We ran DFT-PBEsol on a (100)-oriented surface of stishovite (SiO2) in No. 136 (thickness t = 12.6 Å) and found that its electron affinity is 3.86 eV. Measurements on SiO2 (phase not stated) find an electron affinity of 0.9 eV.
When N substituting for O (NO) (next to 3 Mg and 1 Zn) in trigonal Zn2MgO3 in No. 156 (on 1 of 12 sublattice sites) is calculated with DFT-HSE06, the computed widest gap near the Fermi level is 1.792 eV, the computed gap between filled and empty levels is 0.000 eV, the net spin moment of the cell is 1 μB and the largest spin moment on one atom is 0.570 μB. Measurements on Zn2MgO3 (alloy, P63mc) find a band gap of 3.99 eV (film, optical transmission).
When a (100)-oriented surface of orthorhombic LiNa2Te3 in No. 63 (thickness t = 14.1 Å) is calculated with DFT-PBEsol, the work function is 3.77 eV.
We ran DFT (LDA) on As substituting for Se (next to 3 Sn) in TaSnSe4 in P-3m1 (1 in 16) and found that its density of states within about 0.4 eV of the Fermi level is 0.396 states/eV per atom.
We ran DFT-r2SCAN on a slab model of the (0001) surface of Co (ca. 14 Å thick) and found that its work function is 4.97 eV.
When a neutral Li interstitial in SnSiO4 in Cmmm (24-atom cell, from the pure elements) is calculated with MS2 (remark: doubtful: it includes the strain energy of another functional's geometry), the defect formation energy is 0.89 eV.
We ran PBEsol+D3 on a neutral Se-on-Hg antisite defect (SeHg) in orthorhombic Be3HgCdSe5 in No. 44 (50 atoms/cell) and found that its computed widest gap near the Fermi level is 1.036 eV and its computed gap between filled and empty levels is 1.036 eV.
When a neutral missing Cd atom (VCd) (site 3 of 5) in trigonal ZnCd5SSe5 in No. 156 (36-site supercell, all Δμ = 0 relative to the elemental phases) is calculated with DFT-PBE, the defect formation energy is 3.20 eV.
We ran DFT-r2SCAN on a (11-20)-oriented surface of trigonal GeSiCSn in No. 156 (thickness t = 5.6 Å) and found that its work function is 5.05 eV.
We ran DFT-PBE on tetragonal ordered Hf0.5Zr0.5C in No. 123 and found that its volume is 12.7 Å³/atom.
We ran TPSS on F substituting for O in SnOS in P213 (1 in 16) (remark: doubtful: it includes the strain energy of another functional's geometry) and found that its substitution energy is -0.76 eV.
We ran r2SCAN+D4 on alpha-Al2O3 (remark: doubtful: it includes the strain energy of another functional's geometry) and found that its energy of formation is -3.43 eV/atom. In experiments on it, the formation enthalpy is -1675 kJ/mol (hexagonal, 298.15 K).
We ran DFT-PBEsol on a neutral H interstitial in GaInN2 in P3m1 (36-atom cell, from the pure elements) and found that its defect formation energy is 1.01 eV.
We ran DFT-r2SCAN on tetragonal GaIn2AlAs4 in No. 111 and found that its density is 5.095 g/cm³, its mean distance to the nearest neighbour is 2.514 Å, its lattice constant a is 5.875 Å, its lattice constant c is 5.912 Å, its mean distance from In to its 4 nearest neighbours is 2.622 Å and its mean distance from Al to its 4 nearest neighbours is 2.477 Å.
When tetragonal Au4NI in No. 119 is calculated with DFT-PBEsol, the energy of formation is 0.52 eV/atom.
We ran DFT-PBE on a neutral Cu interstitial in CuP2 in P21/c (24-atom cell) and found that its largest shift of a host atom is 0.804 Å.
When a (110)-oriented surface of tetragonal AgNaCl2 in No. 123 (thickness t = 11.0 Å) is calculated with DFT-PBEsol, the electron affinity is 3.71 eV.
When a neutral missing N atom (VN) (next to 3 Mo and 1 W) in trigonal ordered W0.5Mo0.5N in No. 156 (36-site supercell, all Δμ = 0 relative to the elemental phases) is calculated with PET-OMat-S (machine-learned potential), the defect formation energy is 1.53 eV.
We ran DFT-PBEsol on a neutral missing Al atom (VAl) (site 1 of 6) in trigonal Al6P5As in No. 156 (48 atoms/cell) (remark: doubtful: the moment doesn't fit the electron count, so bands are partly filled on this k-mesh) and found that its computed widest gap near the Fermi level is 0.867 eV and its computed gap between filled and empty levels is 0.000 eV.
We ran DFT-PBEsol on Hg substituting for Ga (6-fold site) in Ru3Ga4 in P-1 (under -0.5% of biaxial strain in the (100) plane, 1 in 20) and found that its density of states within about 0.4 eV of the Fermi level is 0.729 states/eV per atom.
When monoclinic LuYO3 in No. 12 is calculated with MACE-MPA-0 (machine-learned potential), the volume is 13.3 Å³/atom.
We ran DFT-PBE on a neutral H interstitial defect (H_{i}) in C11b WSi2 (27 atoms/cell) and found that its density of states within about 0.4 eV of the Fermi level is 0.155 states/eV per atom.
We ran DFT-PBE on a (0001) film of K (about 8 Å thick) and found that its lattice constant a is 4.675 Å, its mean distance to the nearest neighbour is 4.675 Å and its height between the outermost atoms is 3.844 Å.
We ran DFT-PBEsol on a slab model of the (11-20) surface of Al2GaSb3 (film thickness ~9 Å, {110}-oriented with respect to the parent cubic axes) and found that its computed band gap is 0.61 eV.